orthorhombic Al₄Ni₂WTi [No. 25] / EAM (force field) (remark: doubtful: it relaxed to a cell whose proportions differ from the given one's by over 8%) / atomic volume: 15.9 Å^3/atom
tetragonal Co₂YBaO₅ [No. 123], ferromagnetic (001) sheets with alternating magnetization / r²SCAN / atomic volume: 12.4 Å^3/atom [experiment: Co2YBaO5 (P4/mmm): volume 12.61 Å³/atom (diffraction)]
monoclinic CdAg₂GeSe₃Te [No. 8] / PBEsol / atomic volume: 27.0 Å^3/atom
Na3Ag3Bi2 [R-3m] / mBEEF / atomic volume: 26.2 Å^3/atom
orthorhombic Ag₆NbZr [No. 38] / r²SCAN / atomic volume: 18.1 Å^3/atom
tetragonal Ga₂Ir₄VMg [No. 123] / MACE-MPA-0 (machine-learned potential) / atomic volume: 14.2 Å^3/atom
tetragonal Co₂K₅S₄Br [No. 107] / PET-OMat-S (machine-learned potential) / atomic volume: 27.8 Å^3/atom
rhombohedral InAgSe₂ [No. 166] / PBEsol / atomic volume: 21.6 Å^3/atom [experiment: InAgSe2 (I-42d): volume 27.27 Å³/atom (diffraction)]